When Sc4SiGeSe2 (space group P2/m) is calculated with r2SCAN, the mean atomic volume is 20.8 Å3/atom.
We ran HSE06 on RbCs<sub>2</sub>AsF<sub>6</sub> (space group Fm-3m) (-1.2% biaxial strain in the (110) plane) and found that its mean atomic volume is 21.2 Å3/atom.
We ran PBEsol on MgC2 (space group P42/mnm) (+0.8% biaxial strain in the (001) plane) and found that its mean atomic volume is 12.7 Å3/atom.
We ran r2SCAN-L on Mg3Y3PtAgAl (space group P-6) and found that its mean atomic volume is 22.6 Å3/atom.
We ran PBEsol on La<sub>6</sub>TiNbBi<sub>10</sub> intermetallic (space group P-31m) (+0.5% biaxial strain in the (0001) plane) and found that its mean atomic volume is 28.8 Å3/atom.
We ran r2SCAN+D3(BJ) on C<sub>11</sub>H<sub>12</sub>FIN<sub>4</sub>O<sub>3</sub> (space group P1) (at 1 GPa) and found that its mean atomic volume is 9.3 Å3/atom. Measurements on C11H12FIN4O3 (P1) at ambient pressure find a volume of 10.30 Å³/atom (293 K, diffraction).
When Ti3MoSi4C8 (space group R3m) (at 1.5 GPa) is calculated with r2SCAN, the mean atomic volume is 11.6 Å3/atom.
We ran revTPSS on Ru<sub>3</sub>Ga intermetallic (space group Pm-3m) and found that its mean atomic volume is 13.7 Å3/atom.
We ran MEAM (force field) on Fe7Pd9 (space group I4/mmm) (-0.5% biaxial strain in the (110) plane) (remark: not the ground state; doubtful: it relaxed to a cell whose proportions differ from the given one's by over 8%) and found that its mean atomic volume is 13.7 Å3/atom.
We ran PBEsol on Sc9Al3O2 (space group P-3m1) (-2.4% uniaxial strain along [11-20]) and found that its mean atomic volume is 17.6 Å3/atom.
We ran PBEsol on Sc<sub>4</sub>C<sub>3</sub> (scandium carbide) (space group I-43d) (+1.5% biaxial strain in the (001) plane) and found that its mean atomic volume is 13.3 Å3/atom.
We ran r2SCAN on YLuAl2O6 (space group P-3m1) (+1% uniaxial strain along [1-100]) and found that its mean atomic volume is 11.6 Å3/atom.